Computed values

| formula | space group | method | result | experiment |
|---|---|---|---|---|
| Ca2PtCu | Amm2 | r2SCAN meta-GGA | zz component of the Cu electric-field-gradient tensor in its principal axis system -4.28 ×10²¹ V/m²; quadrupole asymmetry parameter for copper 0.88; magnitude of the Cu quadrupole coupling constant 22.7 MHz; highest-frequency Cu NQR line 12.8 MHz | - |
| SrZnGe | P-6m2, No. 187 | r2SCAN meta-GGA | heat of formation -0.60 eV atom⁻¹ | - |
| SrMgIn11 | C2/m, No. 12 | r2SCAN meta-GGA | interband contribution to ε2 at 0.5 eV 170; interband contribution to ε2 at 0.75 eV 118; interband contribution to ε2 at 1 eV 96; interband contribution to ε2 at 1.25 eV 60; interband contribution to ε2 at 1.5 eV 40; interband contribution to ε2 at 2 eV 23 | - |
| BaPd2Si | Cmcm | r2SCAN meta-GGA | mean imaginary part of the interband dielectric function from 800 to 2500 nm 19 | - |
| LaAlO3 | Imma | GW (G0W0 from r²SCAN) | calculated smallest direct gap 5.75 eV; quasiparticle residue at the top of the valence band 0.78; CBM quasiparticle weight Z 0.84; calculated Eg (with SOC) 5.72 eV; calculated direct band gap with SOC 5.72 eV | LaAlO3 (R-3c): band gap = 5.6 eV (single crystal, optical measurement); LaAlO3 (amorphous): band gap = 5.6 eV |
| TiF4 | I4/mmm | HSE06 hybrid DFT | calculated band gap 5.01 eV | - |
| AgBi2SbO6 | R3, No. 146 | r²SCAN shifted to the HSE06 gap | no(589 nm) 2.37; index of refraction for c-polarized light (589 nm) 2.32 | - |
| Pd8CuP2 | C2/m, No. 12 | r2SCAN meta-GGA | heat of formation -0.38 eV atom⁻¹ | - |
| Ir6Al2B | Fm-3m | r2SCAN meta-GGA | average Bader charge of Ir -0.79 e; average Bader charge of Al 2.19 e; average Bader charge of B 0.36 e | - |
| CsY(SeO3)Cl2 | P21/c, No. 14 | r²SCAN+rVV10 | average Bader volume of Cs 38.2 Å³; average Bader volume of Y 12.7 Å³; average Bader volume of Se 18.5 Å³; average Bader volume of Cl 35.9 Å³; average Bader volume of O 15.5 Å³ | - |
| WFeNiIr | I-4m2, No. 119 | r2SCAN meta-GGA | net magnetic moment μ 0.67 μ_B/atom | - |
| TaRh2Ir8 | C2/m, No. 12 | r2SCAN meta-GGA | R at λ = 450 nm 69 %; R at λ = 550 nm 71 %; R at λ = 633 nm 74 %; R at λ = 650 nm 74 % | - |